Ta2NbV3 (space group R-3m)
functional: PBEsol
longitudinal acoustic velocity (polycrystalline average): 5.102 km s⁻¹
vt (polycrystal): 2.305 km s⁻¹
Debye temperature (elastic): 310.6 K

HfPd6Cd (space group P4/mmm)
functional: PET-OMat-S (machine-learned potential)
Hill shear modulus: 55.37 GPa
isotropic Young's modulus in the Voigt–Reuss–Hill (VRH) scheme: 147.8 GPa
elastic constant C11: 195.8 GPa
elastic constant C12: 127.5 GPa
elastic constant C13: 128.9 GPa
elastic constant C33: 177.5 GPa

MgVCl6 (space group R-3)
functional: PBEsol
compression modulus: 29 GPa

Fe2AlB2 MAB phase
functional: TPSS
magnetic moment per atom: 0.55 Bohr magnetons per atom
experiment: net moment = 0.48 μB/atom (at 2 K, by magnetometry, on a single crystal)